Computed values

formula; symmetry; theory; result; observed
BaCu2Ge; Pmmn; phonons alone in PBEsol, at 300 K; mean free path of electrons at 300 K 10.2 nm; -
Sc₅Zr₃N₈; R-3m; phonons alone in PBEsol, at 300 K; mean free path of electrons at 300 K 12.2 nm; -
rock-salt NbC; Fm-3m; phonons alone in PBEsol, at 300 K; mean free path of electrons at 300 K 4.2 nm; -
Nb₂Zn₃Al; R-3m; phonons alone in r2SCAN, at 300 K; "mean free path of electrons at 300 K 5.8 nm; phonon-limited resistivity at 300 K 32.45 μΩ cm"; -
Y2Ir3Al; R-3m; the Boltzmann equation for a metal (on r2SCAN's electron-phonon coupling, with PBEsol's spin-orbit correction); "mean free path of electrons at 300 K 4.5 nm; phonon-limited resistivity at 300 K 43.25 μΩ cm; Drude lifetime of the electrons at 300 K in r2SCAN, with any correction for spin-orbit coupling 10.5 fs; ratio of the highest to the lowest resistivity by direction in r2SCAN, with any correction for spin-orbit coupling 3.10; phonon-limited resistivity at 300 K along the best direction in r2SCAN, with any correction for spin-orbit coupling 23.72 μΩ cm"; -
Ti3AlC2; P63/mmc; phonons alone in r2SCAN, at 300 K; "mean free path of electrons at 300 K 12.2 nm; phonon-limited resistivity at 300 K 16.91 μΩ cm"; resistivity 35.3 μΩ cm (polycrystal, 300 K)
KCa₃Pd₈; R3m; phonons alone in PBEsol, at 300 K; mean free path of electrons at 300 K 10.5 nm; -
Zr₂CuSi₄; Cmcm; phonons alone in r2SCAN, at 300 K; mean free path of electrons at 300 K 9.7 nm; -
YHf₂N₃; P-3m1; phonons alone in PBEsol, at 300 K; mean free path of electrons at 300 K 8.3 nm; -
SmPd₂Ga; Pnma; phonons alone in r2SCAN, at 300 K; "mean free path of electrons at 300 K 4.21 nm; phonon-limited resistivity at 300 K in r2SCAN, with any correction for spin-orbit coupling 50.91 μΩ cm"; -
ScZr₄N₅; I4/m; phonons alone in PBEsol, at 300 K; mean free path of electrons at 300 K 7.2 nm; -
In₂AsS; P4/mmm; phonons alone in PBEsol, at 300 K; mean free path of electrons at 300 K 11.4 nm; -